GaAl2B2As5 (R3m) (on the lattice of InAl2B2As5) was studied in PBEsol (remark: without LO-TO splitting), where its top zone-centre optical mode equals 599 cm⁻¹.
LaMnPb (P4/nmm) was studied in SevenNet-0 (machine-learned potential) (remark: not the ground state; without LO-TO splitting), where its top zone-centre optical mode equals 139 cm⁻¹.
Within PBEsol+D3(BJ)+SOC, BaMgPH (P63mc) (remark: without LO-TO splitting) is found to have a top zone-centre optical mode of 1160 cm⁻¹.
Sb2Se2Te (R3m) (-2.4% uniaxial strain along [1-100]) was studied in r²SCAN+D3(BJ) (remark: without LO-TO splitting), where its top zone-centre optical mode equals 199 cm⁻¹.
Within PBEsol, Au6SnSb (Fm-3m) (remark: without LO-TO splitting) is found to have a top zone-centre optical mode of 132 cm⁻¹.
Within PET-MAD-S 1.6 (machine-learned potential), Cs2PbF6 (P-3m1) (remark: without LO-TO splitting) is found to have a top zone-centre optical mode of 502 cm⁻¹.
hexagonal close-packed Ru (-1% uniaxial strain along [1-100]) was studied in PBEsol (remark: without LO-TO splitting), where its top zone-centre optical mode equals 263 cm⁻¹.
Within PBEsol, In2AlGaS4 (P1) (remark: without LO-TO splitting) is found to have a top zone-centre optical mode of 465 cm⁻¹.
Within PBEsol, Ba2Y2O5 (C2/m) (-4.5% uniaxial strain along [100]) (remark: without LO-TO splitting) is found to have a top zone-centre optical mode of 519 cm⁻¹.
Within HISS, Ba3SrTa2O9 (P-3m1) (+2.4% biaxial strain in the (10-10) plane) (remark: without LO-TO splitting) is found to have a top zone-centre optical mode of 857 cm⁻¹.
Within PBEsol, ε-Hf3N2 (remark: without LO-TO splitting) is found to have a top zone-centre optical mode of 507 cm⁻¹.
TaSi (I41md) was studied in r²SCAN (remark: without LO-TO splitting), where its top zone-centre optical mode equals 385 cm⁻¹.
Within PET-OMAD-S (machine-learned potential), W3Zn2CdAl6 (Fmmm) (remark: without LO-TO splitting) is found to have a top zone-centre optical mode of 385 cm⁻¹.
Within MACE-MPA-0 (machine-learned potential), Ge3Pb11 (R3m) (remark: without LO-TO splitting) is found to have a top zone-centre optical mode of 158 cm⁻¹.
Pt3Pd2Cu (P-3m1) was studied in PET-OMAD-S (machine-learned potential) (remark: without LO-TO splitting), where its top zone-centre optical mode equals 241 cm⁻¹.
Hg4CdSe2Te3 (Imm2) (-1% biaxial strain in the (010) plane) was studied in PBEsol (remark: without LO-TO splitting), where its top zone-centre optical mode equals 176 cm⁻¹.
Ni2GeSb (P-6m2) was studied in HSE06 (remark: without LO-TO splitting), where its top zone-centre optical mode equals 278 cm⁻¹.
Within r²SCAN, BaSnO3 (Cmcm) (remark: without LO-TO splitting) is found to have a top zone-centre optical mode of 651 cm⁻¹. As measured, BaSnO3 (cubic perovskite, Pm-3m) has a highest zone-centre phonon of 723 cm⁻¹ (single crystal, LO3 mode, flux-grown, far-IR spectroscopy).
Within r²SCAN, In5AlAs6 (P3m1) (remark: without LO-TO splitting) is found to have a top zone-centre optical mode of 355 cm⁻¹.
I8BrCl3 (P1) (-2.25% biaxial strain in the (100) plane) was studied in HSE06+D3(BJ) (remark: without LO-TO splitting), where its top zone-centre optical mode equals 340 cm⁻¹.
MgLa2SnO6 (R-3) (+1.6% uniaxial strain along [0001]) was studied in PBEsol (remark: without LO-TO splitting), where its top zone-centre optical mode equals 658 cm⁻¹. In the lab, unstrained MgLa2SnO6 (P21/c) shows a highest zone-centre phonon of 668.6 cm⁻¹ (powder, Raman).
Within WC, KYS2 (R-3m) (remark: without LO-TO splitting) is found to have a top zone-centre optical mode of 273 cm⁻¹.
Within MACE-MPA-0 (machine-learned potential), HfNi4 (I4/m) (on the lattice of TaNi4) (remark: without LO-TO splitting) is found to have a top zone-centre optical mode of 211 cm⁻¹.
ilmenite-type NiTiO3 (-1% uniaxial strain along [0001]) was studied in PBEsol (remark: not the ground state; without LO-TO splitting), where its top zone-centre optical mode equals 660 cm⁻¹. When unstrained NiTiO3 (R-3) is measured, the highest zone-centre phonon is 705 cm⁻¹ (powder, Raman spectroscopy).
CsIrTe2 (R-3m) (+2.25% uniaxial strain along [0001], other dimensions held) was studied in r²SCAN (remark: without LO-TO splitting), where its top zone-centre optical mode equals 170 cm⁻¹.
Within PBEsol, In2AlSb3 (I-4m2) (remark: without LO-TO splitting) is found to have a top zone-centre optical mode of 305 cm⁻¹.
Within PBEsol, SiC (Pnnm) (at 6 GPa) (remark: without LO-TO splitting) is found to have a top zone-centre optical mode of 980 cm⁻¹. Experimentally, SiC (3C (zinc blende), F-43m) at ambient pressure has a highest zone-centre phonon of 797.5 cm⁻¹ (292 K, FTIR reflectance).
RbBa2O6At (R-3) was studied in HISS (remark: without LO-TO splitting), where its top zone-centre optical mode equals 704 cm⁻¹.
Within PBEsol, In3AlP2As2 (P3m1) (remark: without LO-TO splitting) is found to have a top zone-centre optical mode of 364 cm⁻¹.
SrPdCuGe2 (I-4m2) (at 8 GPa) was studied in r²SCAN (remark: without LO-TO splitting), where its top zone-centre optical mode equals 236 cm⁻¹.
Ca3SeC3 (P-6m2) was studied in HSE06 (remark: without LO-TO splitting), where its top zone-centre optical mode equals 1764 cm⁻¹.
Within PET-OMat-S (machine-learned potential), Fe8Co2SnGe (I4/mmm) (remark: without LO-TO splitting) is found to have a top zone-centre optical mode of 286 cm⁻¹.